Ca3O5Sn (I4/mcm); PBEsol (remark: without LO-TO splitting); top zone-centre optical mode 754 cm⁻¹
CdMg2S5Sn2 (R3m); SevenNet-0 (machine-learned potential) (remark: without LO-TO splitting); top zone-centre optical mode 315 cm⁻¹
LaO6Pb2Ta (I4/m); r2SCAN (remark: without LO-TO splitting); top zone-centre optical mode 789 cm⁻¹
Hg6PbTe7 (R3m); PET-OMat-S (machine-learned potential) (remark: without LO-TO splitting); top zone-centre optical mode 126 cm⁻¹
O6PtSb2Sr (R3); PET-OMat-S (machine-learned potential) (remark: doubtful: it relaxed to a cell whose proportions differ from the given one's by over 8%; without LO-TO splitting); top zone-centre optical mode 689 cm⁻¹
wolframite InO4Ta (P2/c), [100] axis strained uniaxially by -1%; PBEsol (remark: without LO-TO splitting); top zone-centre optical mode 807 cm⁻¹; vs measured: unstrained InO4Ta (P2/c): highest zone-centre phonon 829 cm⁻¹ (powder, Raman scattering)
CaAuZn2Ga (I4mm); PBEsol (remark: without LO-TO splitting); top zone-centre optical mode 207 cm⁻¹
BaMg2O7Si2 (C2/c), +1.5% (001) biaxial strain; PBEsol (remark: without LO-TO splitting); top zone-centre optical mode 1011 cm⁻¹
CrMg2N4Zr (P2/m); PET-OMat-S (machine-learned potential) (remark: without LO-TO splitting); top zone-centre optical mode 658 cm⁻¹
Ag2Bi2NaRb3 (Pm); r2SCAN (remark: without LO-TO splitting); top zone-centre optical mode 168 cm⁻¹
CSi (P-3m1); GFN1-xTB (tight binding) (remark: without LO-TO splitting); top zone-centre optical mode 847 cm⁻¹; vs measured: CSi (3C (zinc blende), F-43m): highest zone-centre phonon 797.5 cm⁻¹ (292 K, FTIR reflectance)
In2Ga4AlP7 (R3m); PET-OMAD-S (machine-learned potential) (remark: without LO-TO splitting); top zone-centre optical mode 437 cm⁻¹
Ba2NiO6Pt (Fm-3m); PET-OMat-S (machine-learned potential) (remark: without LO-TO splitting); top zone-centre optical mode 647 cm⁻¹
F4H2Mg (C2/m); r2SCAN+D3(BJ) (remark: without LO-TO splitting); top zone-centre optical mode 2567 cm⁻¹
CuNbPtW (Pmm2); PBEsol (remark: without LO-TO splitting); top zone-centre optical mode 235 cm⁻¹
MnPt2Sb (Fm-3m); PET-OMat-S (machine-learned potential) (remark: without LO-TO splitting); top zone-centre optical mode 154 cm⁻¹
C4SiTi2W (P3m1); PBEsol (remark: without LO-TO splitting); top zone-centre optical mode 755 cm⁻¹
LuNi2 (Fd-3m), in the ScNi2 lattice; optPBE-vdW (remark: without LO-TO splitting); top zone-centre optical mode 325 cm⁻¹
AlAu2GaSe4 (I-4); PBEsol (remark: without LO-TO splitting); top zone-centre optical mode 331 cm⁻¹
Bi4Ca2HgMg (I-4m2); MACE-MPA-0 (machine-learned potential) (remark: without LO-TO splitting); top zone-centre optical mode 196 cm⁻¹
NiLi6 (R-3m); PET-OMat-S (machine-learned potential) (remark: without LO-TO splitting); top zone-centre optical mode 393 cm⁻¹
C4H6O2Te2 (P-1); r2SCAN+D3(BJ) (remark: without LO-TO splitting); top zone-centre optical mode 3154 cm⁻¹
C26H28N4O2 (P21/c), at 0.5 GPa; PET-OMat-S+D3(BJ) (machine-learned potential) (remark: without LO-TO splitting); top zone-centre optical mode 3136 cm⁻¹
Ge6TaZr2 (C222); MACE-MPA-0 (machine-learned potential) (remark: without LO-TO splitting); top zone-centre optical mode 244 cm⁻¹